Simulation summary

Formula; Space group; System; Method; Calculated band-gap energy [eV]; measured
ordered LaPd2SbAs0.5P0.5; P21/m, No. 11; SL with (m, n) = (2, 2); OFR2; 0.00; -
Al2SeSBrCl; Pm, No. 6; SL with (m, n) = (2, 2); HSE06+D3; 3.47; -
Fe2KSe2; I4/mmm, No. 139; -; SOGGA; 0.00; -
YNi2SiGe; Pma2, No. 28; SL with (m, n) = (2, 2); HSE12s; 0.00; -
zinc-blende CdSe; F-43m; -; vdW-DF3-opt2; 0.34; band gap 1.7 eV (zincblende, 300 K)
TiCoRhSi; Cmmm, No. 65; SL with (m, n) = (2, 2); DFT (r2SCAN); 0.00; -
B31 RhGe; -; -; DFT-PBEsol; 0.00; band gap 0 eV (a metal, no gap)
Ta2Nb2FePt; Cmmm, No. 65; SL with (m, n) = (2, 2); hybrid DFT (HSE06); 0.00; -
SrZrN2; R-3m; -; SCAN+rVV10; 0.57; -
Mg2Ga2S5; -; nanosheet, 180°-twisted bilayer, S-on-S stacking; rVV10; 1.08; -
Ag2In; Cmcm; -; HSEsol; 0.00; -
VTe2; P-3m1, No. 164; -; PBEsol+SOC; 0.00; -
CaNi2GeSi; P4/nmm, No. 129; -; PBEsol+DMFT; 0.00; -
AgAu; Pbcm, No. 57; SL with (m, n) = (2, 2); DFT (r2SCAN); 0.00; -
rock-salt CdS; Fm-3m; -; hybrid DFT (HSE06); 1.23; CdS (wurtzite, P63mc): band gap 2.42 eV (at Γ)
Sb2SSe2; -; nanosheet, 180°-twisted bilayer, Se-on-Se stacking; r2SCAN+D4; 0.64; -
Pb2Bi2S5; -; sheet, two layers, turned 180°, S over S; hybrid DFT (HSE06); 1.40; -
ordered La2Se1.5S1.5; Pm, No. 6; SL with (m, n) = (1, 1); GW (G0W0 from r2SCAN); 1.66; -
CuO; P42/mmc, No. 131; -; HSEsol; 0.00; -
MgCo2In; P4/mmm, No. 123; -; LAK; 0.00; -
LaWN2; P4/mmm, No. 123; -; optB88-vdW; 0.00; -
Mn; Im-3m, No. 229; -; DFT (LDA); 0.00; Mn (P4132): band gap 0 eV (a metal, no gap)
CoNiFeCu; Pmm2, No. 25; SL with (m, n) = (1, 1); DFT-PBEsol; 0.00; -
ordered TlAgSe0.5S0.5; P4mm, No. 99; SL with (m, n) = (1, 1); MS2; 0.39; -
Hf2RuRh; P4/mmm, No. 123; SL with (m, n) = (1, 1); DFT (r2SCAN); 0.00; -
Sn3Pb3S2Te4; Pm, No. 6; -; HSEsol; 0.28; -
Zr2PtCo3Si2Ge2; Pm, No. 6; SL with (m, n) = (2, 2); DFT-PBEsol; 0.00; -
SrH2S2; -; nanosheet, parallel-stacked bilayer, H on top of S; r2SCAN+D3(BJ); 4.17; -
Ti2Cu5Ni5; Pmmm, No. 47; SL with (m, n) = (1, 1); hybrid DFT (HSE06); 0.00; -
BaSe2Te; P-421m, No. 113; -; TASK; 1.63; -
SiP; -; sheet, two layers, parallel, P over P; HSEsol; 1.76; -
HfNbSe2Te2; P3m1; -; DFT (LDA); 0.00; -